First-principles data

According to PET-MAD-S 1.6 (machine-learned potential), orthorhombic Cd<sub>3</sub>Sn<sub>2</sub>SeTe<sub>4</sub> (space group Imm2) has an atomic volume of 29 Å³ per atom.

At the MACE-MPA-0 (machine-learned potential) level, tetragonal Mo-Rh-Ni compound Mo<sub>2</sub>RhNi (space group P4/mmm) shows an atomic volume of 14 Å³ per atom.

According to DFT (r2SCAN), monoclinic aluminum zinc tin nitride Al<sub>2</sub>ZnSnN<sub>4</sub> (space group Pm) has an atomic volume of 12 Å³ per atom.

According to SCAN, cubic Si<sub>3</sub>Bi<sub>4</sub> (space group P-43m) has an atomic volume of 31 Å³ per atom.

According to PBEsol+U, cubic sodium niobate has an atomic volume of 12 Å³ per atom. Experiment gives it a volume of 12.24 Å³/atom (diffraction).

At the PET-OMat-S (machine-learned potential) level, hexagonal Au-Sn-Bi compound Au<sub>2</sub>SnBi (space group P-6m2) (P-6m2 order with 100% unlike pairs) shows an atomic volume of 25 Å³ per atom.

According to DFT (PBEsol), orthorhombic ZrSeTe (space group I2<sub>1</sub>2<sub>1</sub>2<sub>1</sub>) (+0.5% uniaxial strain along [010]) has an atomic volume of 34 Å³ per atom.

At the DFT (r2SCAN) level, Au3SO4F (space group P-43m) shows an atomic volume of 14 Å³ per atom.

According to DFT (PBEsol), tetragonal rutile vanadium dioxide has an atomic volume of 10 Å³ per atom. Experimentally, it has a volume of 9.77 Å³/atom (diffraction).

According to DFT (r2SCAN), orthorhombic Zr-Mn-Au compound Zr<sub>6</sub>MnAu (space group Pmmm) has an atomic volume of 21 Å³ per atom.

According to HSE06+D3(BJ), C2H6Zn (space group P21/c) has an atomic volume of 10 Å³ per atom. Measurements on it find a volume of 10.61 Å³/atom (150 K, diffraction).

At the DFT (PBEsol) level, Na2LiNiH6 (space group Fm-3m) (at 6 GPa) shows an atomic volume of 8 Å³ per atom.

According to DFT (PBEsol), PtAgCuAl5 (space group P3m1) has an atomic volume of 16 Å³ per atom.

According to DFT (r2SCAN), rocksalt yttrium nitride has an atomic volume of 15 Å³ per atom. In experiments on YN (Fm-3m), the volume is 14.50 Å³/atom (diffraction).

At the DFT (r2SCAN) level, tetragonal Pd-Ag compound Pd<sub>8</sub>Ag (space group I4/mmm) (+2.4% biaxial strain in the (001) plane) shows an atomic volume of 15 Å³ per atom.

At the DFT (PBEsol) level, anticotunnite lithium oxide (at 8 GPa) shows an atomic volume of 7 Å³ per atom. As measured, Li2O (Fm-3m) at ambient pressure has a volume of 8.19 Å³/atom (diffraction).

According to r2SCAN+D3(BJ), triclinic Au<sub>2</sub>N<sub>4</sub>TeSe (space group P1) has an atomic volume of 24 Å³ per atom.

According to r2SCAN+rVV10, Pt2NiCu3 (space group C2/m) has an atomic volume of 13 Å³ per atom.

According to HSE06+D3, CS2 (space group P42/mnm) has an atomic volume of 31 Å³ per atom.

According to PET-MAD-S 1.6 (machine-learned potential), C15 NbCo<sub>2</sub> (space group Fd-3m) has an atomic volume of 12 Å³ per atom. When NbCo2 (Fd-3m) is measured, the volume is 12.95 Å³/atom (diffraction).

At the DFT (r2SCAN) level, hexagonal Cr-Al compound Cr<sub>4</sub>Al<sub>23</sub> (space group P6<sub>3</sub>/mmc) shows an atomic volume of 15 Å³ per atom.

At the DFT (PBEsol) level, monoclinic Sr-Zn-In-Ga compound Sr<sub>2</sub>Zn<sub>2</sub>InGa<sub>5</sub> (space group C2) shows an atomic volume of 21 Å³ per atom.

According to hybrid DFT (HSE06), rhombohedral Co<sub>4</sub>P<sub>4</sub>Se<sub>3</sub>S (space group R3) (+1% biaxial strain in the (11-20) plane) has an atomic volume of 14 Å³ per atom.

According to DFT (PBEsol), monoclinic La-Pt-Au compound LaPtAu<sub>2</sub> (space group C2/c) (+0.8% uniaxial strain along [100]) has an atomic volume of 21 Å³ per atom.

According to OFR2, hexagonal Mg-Ga compound Mg<sub>2</sub>Ga (space group P-62c) has an atomic volume of 19 Å³ per atom. In the lab, it shows a volume of 20.15 Å³/atom (diffraction).

According to PET-OMAD-S (machine-learned potential), monoclinic Pb<sub>3</sub>SnTe<sub>3</sub>S (space group Cm) has an atomic volume of 31 Å³ per atom.

At the PBEsol+D3(BJ) level, cubic Cs<sub>2</sub>KAsF<sub>6</sub> (space group Fm-3m) shows an atomic volume of 19 Å³ per atom.

At the hybrid DFT (HSE06) level, tetragonal barium tungstate (-1.2% uniaxial strain along [001]) shows an atomic volume of 17 Å³ per atom.

According to DFT (r2SCAN), tetragonal Sr<sub>3</sub>Ge<sub>2</sub>O<sub>7</sub> (space group I4/mmm) has an atomic volume of 12 Å³ per atom.

At the DFT (r2SCAN) level, Cd3HgS2Se2 (space group R3m) (+0.8% biaxial strain in the (11-20) plane) shows an atomic volume of 28 Å³ per atom.

At the hybrid DFT (HSE06) level, cubic Hf-Ni-Ag-Al compound HfNiAgAl (space group F-43m) shows an atomic volume of 16 Å³ per atom.

At the PET-OMat-S (machine-learned potential) level, rhombohedral yttrium carbide Y<sub>3</sub>C (space group R-3m) shows an atomic volume of 26 Å³ per atom.